Simulation summary

When RbLi2YCl6 (R-3) is calculated with HSE06 (remark: doubtful), the hole mass (harmonic mean over directions) is 1.434 m_e. When cubic Ba4AsS3 (Pm-3m) is calculated with PET-MAD-S 1.6 (machine-learned potential), the formation energy is -2.07 eV per atom. We ran PBEsol on tetragonal NaCu2VTe4 (P-42m) and found that its electron effective mass is 1.67 electron masses. When triclinic AgCdSbS4 (P1) is calculated with PBEsol, the electron effective mass is 0.29 electron masses. We ran PET-OMAD-S (machine-learned potential) on tetragonal SnGe3Pb6 (I-4m2) and found that its lowest optical phonon at the zone centre (negative if imaginary) is 16.69 cm⁻¹. When rhombohedral CoIn2TiO6 (R3) (+2.25% biaxial (0001) strain at constant perpendicular cell length) is calculated with PET-OMat-S (machine-learned potential), the energy relative to the unstrained cell is 13.44 meV/atom and the mean in-plane stress, positive in tension is 7.428 GPa. When RuPd3Pt2Si3 (Amm2) is calculated with HSE06, the bulk modulus is 209 GPa. We ran GW (G₀W₀@r2SCAN) on triclinic C14H16Ag2N6O8 (P-1) (pressure: 4 GPa) and found that its computed band gap is 4.53 eV. When Ba4Co4SiGe3 (I4mm) (+1% biaxial strain in the (001) plane, other dimensions held) is calculated with N12, the density of states within about 0.4 eV of the Fermi level is 0.837 states/eV per atom, the energy relative to the unstrained cell is 1.709 meV/atom and the mean in-plane stress, positive in tension is 0.970 GPa. We ran LDA on a two-dimensional (2D) nanosheet of PbFI (+2% in-plane uniaxial strain perpendicular to the shortest lattice vector, other dimensions fixed) (remark: without LO-TO splitting) and found that its highest zone-center phonon is 344 cm⁻¹. We ran r2SCAN on Nb5Si3 (P63/mcm) and found that its volume is 16.2 Å³ per atom. Experimentally, Nb5Si3 (I4/mcm) has a volume of 15.91 Å³/atom (diffraction). When orthorhombic LiHTe (Pmc2_1) is calculated with PBEsol (remark: without LO-TO splitting), the highest zone-center phonon is 2033 cm⁻¹. When fluorite-type AuIn2 is calculated with PBEsol, the density is 10.14 g/cm³, the mean distance to the nearest neighbour is 2.830 Å, the lattice constant a is 6.537 Å and the mean distance from the In site to its 4 nearest neighbours is 2.830 Å. When AuIn2 (Fm-3m) is measured, the density is 10.3 g/cm³ and a = 6.51 Å (CaF2 type). We ran vdW-DF-C09 on hexagonal Fe5Si (P-62m) and found that its magnetic moment is 0.71 μB per atom. We ran vdW-DF2 on tetragonal FeMoS4Cl (P4/nmm) and found that its formation energy is -0.56 eV per atom. When cubic PtLi7 (Fm-3m) (+3% biaxial strain parallel to (001)) is calculated with r2SCAN, the energy relative to the unstrained cell is 1.504 meV/atom and the mean in-plane stress, positive in tension is 0.393 GPa. When monoclinic C10H8I2N2Pt (C2/c) is calculated with HSE06+D3, the computed band gap is 2.57 eV. When orthorhombic Sn3Si6C (Imm2) (-0.5% biaxial strain parallel to (001)) is calculated with WC (remark: doubtful: the k-mesh, or the interpolation on it, may be too coarse), the density of states within about 0.2 eV of the Fermi level is 0.131 states/eV per atom. When monoclinic PbPdSe2O6 (C2/c) is calculated with SevenNet-l3i5 (machine-learned potential), the bulk modulus is 36 GPa. When monoclinic ZrTiPt10 (C2/m) is calculated with r2SCAN, the lattice constant a is 7.858 Å, the lattice constant b is 8.020 Å, the lattice constant c is 6.266 Å, the density is 18.50 g/cm³, the mean distance to the nearest neighbour is 2.738 Å and the β of the conventional cell is 108.2 °. We ran r2SCAN on tetragonal BaPd2AsSb (I4/mmm) and found that its formation energy is -0.87 eV per atom. When orthorhombic Sc2AlSb (Cmcm) is calculated with r2SCAN+SOC, the volume is 23.6 Å³ per atom. When tetragonal WCo7 (I4/mmm) is calculated with PBEsol+DMFT, the largest lasting moment of a d shell in the paramagnet is 0.724 μB, the largest instantaneous moment of a d shell is 1.595 μB and the mass enhancement of the quasiparticles is 1.862. When tetragonal Rh3Ni5 (I-4m2) is calculated with rMS-RPBEl (remark: doubtful: it includes the strain energy of another functional's geometry), the formation energy is 0.05 eV per atom.